First-principles data

formula, space group, case, method, remark, result, observed
rhombohedral ordered Ga0.5Al1.5O3, R3, "(11-20) biaxial strain, ε = +1.5%", DFT-PBEsol, -, atomic volume 9.0 Å³/atom, -
CoAg2Cu, P-6m2, -, DFT-PBE, -, cell length a 2.759 Å; lattice parameter c 8.989 Å; theoretical density 9.478 g/cm^3; mean nearest-neighbor separation 2.754 Å, -
monoclinic HfNbO4, P21, -, PET-OMat-S (machine-learned potential), -, atomic volume 11.5 Å³/atom, -
FeB-type HfSi, Pnma, +3% shear strain between [010] and [100], DFT (LDA), -, mean nearest-neighbor separation 2.528 Å; shortest Si–X distance (X in the first shell) 2.424 Å; longest Si–X distance (X = first-shell neighbor) 2.851 Å, -
trigonal NbTe4W, P-3m1, -, rev-vdW-DF2, doubtful, density of electronic states g(E) within roughly 0.4 eV on either side of the Fermi level 0.460 states/eV per atom, -
LaYPt4Ga4, P4mm, -1% biaxial strain in the (001) plane, DFT-PBEsol, -, strain energy 1.521 meV per atom; average in-plane stress (tensile positive) -1.455 GPa, -
tetragonal CaHf2O6Sr, P4/mmm, pressurized to 10 GPa, DFT-PBEsol, -, dilatation ΔV/V -4.995 %, -
Co2NiSi6, P-3m1, at 4 GPa, DFT-PBEsol, -, cell length a 3.732 Å; lattice parameter c 9.200 Å; theoretical density 5.162 g/cm^3; mean nearest-neighbor separation 2.270 Å; shortest Co–X distance (X in the first shell) 2.251 Å; longest Co–X distance (X = first-shell neighbor) 2.297 Å, -
orthorhombic NbSi6Ta2, C222, "(001) biaxial strain, ε = +2%", DFT-PBE, "doubtful: the average over energy may be far from the value at the Fermi level itself, and can even change the other way", density of electronic states g(E) within roughly 0.2 eV on either side of the Fermi level 0.354 states/eV per atom, -
hexagonal Na3Sb, P63/mmc, +1.6% biaxial strain in the (0001) plane, HSE06@PBE, -, calculated energy gap 0.97 eV, "Na3Sb (hexagonal, Na3As type, P63/mmc): band gap 1.1 eV (n-type)"
trigonal CrHfN3Ti, P3m1, "(0001)-plane biaxial strain: +2%, cell clamped out of plane", DFT-PBE, -, mean nearest-neighbor separation 2.165 Å; shortest Ti–X distance (X in the first shell) 2.172 Å; longest Ti–X distance (X = first-shell neighbor) 2.220 Å, -
TiSnSe4, P2/m, -, rev-vdW-DF2, -, heat of formation -0.69 eV/atom, -
silver (Ag), -, -, GFN1-xTB (tight binding), -, Hill shear modulus 21.12 GPa; modulus of elasticity (Hill average) 59.66 GPa; single-crystal elastic constant C11 131.0 GPa; single-crystal elastic constant C12 104.4 GPa; single-crystal elastic constant C44 28.79 GPa; isotropic Poisson ratio (VRH) 0.412, "shear modulus 29 GPa (fcc), Young's modulus 76 GPa (fcc, annealed), C11 124 GPa (single crystal, 300 K), C12 89.4 GPa (single crystal), C44 46 GPa (single crystal, 300 K), Poisson's ratio 0.37 (fcc)"
cubic BaCl2, Fm-3m, +0.5% uniaxial strain along [001], PBE+D3(BJ), doubtful, hole effective mass (harmonic mean over directions) 1.176 m_e, -
rhombohedral AlLaO6ScTi, R3, -, DFT (LDA), -, magnetic moment 0.10 μB/atom, -
tetragonal ordered HgS0.8Te0.2, I-4m2, -, DFT (LDA), -, bulk modulus B 60 GPa, -
tetragonal ordered Sr0.5Ca0.5O, P4/mmm, -, LDA (VWN), -, calculated energy gap 3.17 eV, -
beta-Ge3N4, P63/m, -0.8% uniaxial strain along [0001], DFT (r2SCAN), -, "strain energy 0.987 meV per atom; σ (uniaxial, tension positive) -3.229 GPa", -
tetragonal HgK2Te4Ti, I-42m, "(001)-plane biaxial strain: -4.5%, cell clamped out of plane", hybrid DFT (HSE06), -, calculated energy gap 1.92 eV, -
hexagonal AlC2GeTi4, P-6m2, -, r²SCAN+rVV10, doubtful: it includes the strain energy of another functional's geometry, heat of formation -0.87 eV/atom, -
MgZnAl4O8, F-43m, -, rigid-ion Morse (force field), -, atomic volume 9.4 Å³/atom, -
rutile ZnF2, P42/mnm, -, DFT (r2SCAN), -, atomic volume 11.6 Å³/atom, volume 11.56 Å³/atom (diffraction)
trigonal Hg3S2Se, P3m1, -, Stillinger-Weber (force field), -, single-crystal elastic constant C44 19.96 GPa; isotropic Poisson ratio (VRH) 0.341; isotropic aggregate V_P 3.410 km/s; transverse sound velocity v_t of the polycrystalline aggregate 1.675 km/s; Debye temperature from elastic wave velocities 188.9 K, -
orthorhombic CLi2Sr2Te, Pmn21, uniaxial strain ∥ [100]: +1.6%, DFT-PBEsol, -, longest Te–X distance (X = first-shell neighbor) 3.362 Å; average transverse strain -0.582 %, -
monoclinic C3Si2Ta, Cm, -, DFT-PBEsol, -, mean distance between the Ta site and its first-shell neighbors 2.226 Å, -
monoclinic ordered Ge2.5Sn0.5N4, Pm, -, DFT (r2SCAN), -, atomic volume 13.0 Å³/atom, -
Sn2GePb5, P3m1, +1.5% uniaxial strain along [0001], DFT (r2SCAN), -, density of electronic states g(E) within roughly 0.4 eV on either side of the Fermi level 0.256 states/eV per atom, -
cubic Ag2AlLi, Fm-3m, -, PBE+D3, -, density of electronic states g(E) within roughly 0.2 eV on either side of the Fermi level 0.264 states/eV per atom; avg. Fermi velocity v_F 12.45 10⁵ m/s, -
monoclinic lead metavanadate (PbV2O6), C2/m, "(001) biaxial strain, ε = +1.5%", rev-vdW-DF2, -, atomic volume 14.6 Å³/atom, -
orthorhombic BiO4Se2Y3, Amm2, "(010) biaxial strain, ε = -0.5%", revPBE, -, average electron effective mass 0.91 m_e, -
trigonal BInN2, P3m1, -, PET-OMAD-S (machine-learned potential), -, atomic volume 10.5 Å³/atom, -
rhombohedral Co3GeIrSi3, R3, -, DFT-PBE, doubtful: it includes the strain energy of another functional's geometry, heat of formation -0.45 eV/atom, -